Simulation summary

- SSeSn (Cm): PBE+D3(BJ) volume 24.2 Å³ per atom
- O2Ti (P6_222): SevenNet-0 (machine-learned potential) volume 20.1 Å³ per atom [measured: O2Ti (P42/mnm): volume 10.39 Å³/atom (300 K, diffraction)]
- GeSiW (I4mm): PET-OMat-S (machine-learned potential) volume 14.5 Å³ per atom
- ScAlO3 (R-3): SevenNet-0 (machine-learned potential) volume 10.3 Å³ per atom [measured: ScAlO3 (Pnma): volume 9.30 Å³/atom (293 K, diffraction)]
- IrRu (C2/m): PBEsol volume 13.7 Å³ per atom
- Ga4Ni3 (C2/m): PET-OMat-S (machine-learned potential) volume 14.6 Å³ per atom [measured: Ga4Ni3 (Ia-3d): volume 13.27 Å³/atom (diffraction)]
- ordered WHf0.5Ti0.5O4 (Cmm2): PET-OMat-S (machine-learned potential) (remark: doubtful: it relaxed to a cell whose proportions differ from the given one's by over 8%) volume 12.1 Å³ per atom
- stishovite (SiO2) (P42/mnm): MACE-MPA-0 (machine-learned potential) volume 8.1 Å³ per atom [measured: volume 7.75 Å³/atom (diffraction)]
- CdNa2Se4Sn (C2/m): PBEsol volume 23.8 Å³ per atom
- Ba2O6RuSn (P4/mmm): PBE (remark: doubtful) volume 14.2 Å³ per atom
- RuB2 (Pmmn): r2SCAN volume 9.0 Å³ per atom [measured: volume 8.97 Å³/atom (diffraction)]
- ordered Ga0.875Al0.125Sb0.125P0.25As0.625 (Pm): PET-MAD-S 1.6 (machine-learned potential) volume 22.9 Å³ per atom
- NbSb2 (C2/m): PBEsol volume 22.2 Å³ per atom [measured: volume 22.35 Å³/atom (diffraction)]
- half-Heusler CdLiP: PET-OMAD-S+D3(BJ) (machine-learned potential) volume 17.6 Å³ per atom
- ordered Na0.5Li0.5Ta0.5Nb0.5O3 (R3): MACE-MPA-0 (machine-learned potential) volume 11.8 Å³ per atom
- NbSe4W (C2/m): PBE+D3(BJ) volume 20.4 Å³ per atom
- ordered Sn0.375Si0.625 (P-43m): GFN1-xTB (tight binding) volume 25.6 Å³ per atom
- CaZn5 (P6/mmm): r2SCAN volume 17.1 Å³ per atom
- B3 AlP: r2SCAN volume 20.5 Å³ per atom
- Hf2ZrTi3C2N4 (Amm2): PET-OMat-S (machine-learned potential) volume 11.1 Å³ per atom
- Co2NiSi6 (I4/mmm): PBE volume 12.9 Å³ per atom
- wolframite-type O4ScTa (P2/c): PBE volume 12.0 Å³ per atom
- Bi2Sb4Se6Te3 (C2/m): r²SCAN+D3(BJ) volume 29.5 Å³ per atom
- Al3Lu (P6_3/mmc): PET-OMat-S (machine-learned potential) volume 18.9 Å³ per atom